{"formula": "MgZn2Te3", "sg": "P3m1", "case": "at 2 GPa", "xc": "HSE06@PBE", "calculated E_g^dir [eV]": 2.234}
{"formula": "ZrO2", "sg": "P42/nmc", "case": "-3% biaxial strain in the (110) plane", "xc": "PBEsol", "calculated E_g^dir [eV]": 3.820, "measured": "ZrO2 (tetragonal, P42/nmc): smallest direct gap = 5.87 eV (film, nanostructure, 5 nm layers in Al2O3 nanolaminate, Al2O3 absorption subtracted, optical transmission and reflection)"}
{"formula": "WMoO6", "sg": "Pmn2_1, no. 31", "case": "(010) plane strained biaxially by +2%", "xc": "r²SCAN+rVV10", "calculated E_g^dir [eV]": 2.796}
{"formula": "InGaS2", "sg": "P6_3mc, no. 186", "xc": "HSEsol", "calculated E_g^dir [eV]": 1.807}
{"formula": "InAl2Sb3", "sg": "P3m1, no. 156", "xc": "B3PW91", "calculated E_g^dir [eV]": 1.784}
{"formula": "Mg2GeSiN4", "sg": "P2_1, no. 4", "case": "(010) plane strained biaxially by -0.5%", "xc": "PBE0@PBE", "calculated E_g^dir [eV]": 5.746}
{"formula": "ZrSn3C4", "sg": "P-43m, no. 215", "case": "+1% axial strain in the [001] direction", "xc": "HSE06@PBE", "calculated E_g^dir [eV]": 3.044}
{"formula": "WMoS4", "sg": "Pmma, no. 51", "case": "pressure: 4 GPa", "xc": "r²SCAN+rVV10", "calculated E_g^dir [eV]": 1.560, "measured": "Mo0.5W0.5S2 (alloy, P63/mmc) at ambient pressure: smallest direct gap = 1.86 eV (300 K, A exciton transition energy, exciton binding not added)"}
{"formula": "triclinic bismuth orthotantalate", "case": "pressure: 5 GPa", "xc": "HSE06@PBE", "calculated E_g^dir [eV]": 4.249, "measured": "BiTaO4 (P-1) at ambient pressure: band gap = 3.06 eV (powder, UV-vis diffuse reflectance)"}
{"formula": "magnesium metasilicate (MgSiO3)", "sg": "R3c, no. 161", "case": "-1.6% axial strain in the [1-100] direction", "xc": "PBE+D3(BJ)", "calculated E_g^dir [eV]": 5.305, "measured": "unstrained MgSiO3 (enstatite, Pbca): band gap = 8.8 eV (300 K, normal-incidence specular reflectance)"}
{"formula": "tetragonal tungstia", "sg": "P4/nmm, no. 129", "case": "(001) plane strained biaxially by -1.5%", "xc": "HSE06@PBE", "calculated E_g^dir [eV]": 2.236, "measured": "unstrained WO3 (P21/c): smallest direct gap = 3.5 eV (direct optical gap, photoelectrochemical)"}
{"formula": "InGaAl2P4", "sg": "P3m1, no. 156", "xc": "GW (G0W0@PBE)", "calculated E_g^dir [eV]": 1.929}
{"formula": "Ge3Si", "sg": "P6_3mc, no. 186", "xc": "HSE06", "calculated E_g^dir [eV]": 0.893}
{"formula": "SnSi5", "sg": "P3m1", "xc": "r2SCAN", "calculated E_g^dir [eV]": 0.697}
{"formula": "LaLuAl2O6", "sg": "P4/mmm, no. 123", "xc": "HSE06@PBE", "calculated E_g^dir [eV]": 5.461}
{"formula": "SnSSe", "case": "sheet, -1% in-plane biaxial strain", "xc": "HSE06@PBE", "calculated E_g^dir [eV]": 2.162}
{"formula": "InAlN2", "sg": "P3m1, no. 156", "case": "pressure: 20 GPa", "xc": "GW (G0W0@PBE)", "calculated E_g^dir [eV]": 2.309, "measured": "Al0.5In0.5N (alloy, wurtzite, P63mc): optical gap = 2.56 eV (film, sputtered on sapphire, degenerate n-type 10^20-10^21 cm-3, Burstein-Moss shifted)"}
{"formula": "Ag2H6SeSO10", "sg": "P1", "case": "on the lattice of Na2H6SeSO10", "xc": "PBE0@PBE", "calculated E_g^dir [eV]": 4.379}
{"formula": "β-sodium acid sulfate", "xc": "HSE06@PBE", "calculated E_g^dir [eV]": 7.781}
{"formula": "CdZnSe2", "sg": "R3m, no. 160", "xc": "HSE06@PBE", "calculated E_g^dir [eV]": 1.420, "measured": "CdZnSe2 (alloy, F-43m): band gap = 2.1 eV (experimental value quoted from Adachi's 2009 compilation)"}
{"formula": "hafnium(IV) sulfide (HfS2)", "sg": "P-3m1, no. 164", "case": "at the lattice parameters of HfSe2", "xc": "HSE06", "calculated E_g^dir [eV]": 2.875}
{"formula": "GeSiC2", "sg": "R3m", "xc": "PBE0@PBE", "calculated E_g^dir [eV]": 4.315}
{"formula": "InGaP2", "sg": "P3m1", "case": "+3% uniaxial strain along [11-20], other dimensions held", "xc": "GW (G0W0@PBE)", "calculated E_g^dir [eV]": 1.106, "measured": "unstrained Ga0.5In0.5P (alloy, F-43m): band gap = 1.9 eV (298 K, direct, random alloy (disordered Ga/In))"}
{"formula": "otavite (cadmium(II) carbonate)", "case": "(10-10) plane strained biaxially by -3.6%", "xc": "PBEsol+D3(BJ)-ATM", "calculated E_g^dir [eV]": 3.833}